First-principles data

Q: What does PBEsol give for HfZrTiN3 (hafnium zirconium titanium nitride) [Imm2, no. 44] (+0.75% biaxial strain parallel to (001))?
A: The maximum distance from Zr to its first-shell neighbors is 2.280 Å and the out-of-plane strain ε_⊥ for the (001) orientation is -0.521 %.

Q: What does PBEsol give for RbCl (rubidium chloride) [Pm-3m, no. 221] (+3% biaxial strain parallel to (111)) (remark: without LO-TO splitting)?
A: The maximum zone-center phonon frequency (no LO-TO splitting) is 114 cm^-1.
Experiment gives RbCl (Fm-3m) a highest zone-centre phonon of 118 cm⁻¹ (film, far-infrared transmission).

Q: What does HSE06@PBE give for InGaO3 (indium gallium oxide) [R3c, no. 161] (+3% biaxial strain parallel to (11-20))?
A: The theoretical smallest direct gap is 2.655 eV.
Experiment gives unstrained InGaO3 (β-Ga2O3 type, C2/m) a band gap of 3.3 eV (approximate).

Task: estimate the Stillinger-Weber (force field) result for Hg4SSeTe2 [P-42m, no. 111].
Answer: average volume per atom 30.0 A^3/atom

Task: estimate the LDA result for alpha-BeCl2 [Ibam].
Answer: average electron effective mass 0.37 m_e

Q: What does r2SCAN give for ordered In0.4Ga0.6As [R3m, no. 160]?
A: The average volume per atom is 25.0 A^3/atom.

Q: What does PBE+D3(BJ) give for ordered W0.25Mo0.75S2 [Imm2, no. 44] (+0.8% biaxial strain parallel to (010)) (remark: doubtful)?
A: The average electron effective mass is 0.61 m_e.

Task: estimate the PBEsol result for an isolated sheet of S2Se2TaV (at the lattice parameters of TaSnSe2S2).
Answer: density of states N(E) averaged over approximately E_F ± 0.2 eV 0.644 states/eV per atom, spin polarization near E_F 86.45 % and maximum site-projected spin moment 1.686 μB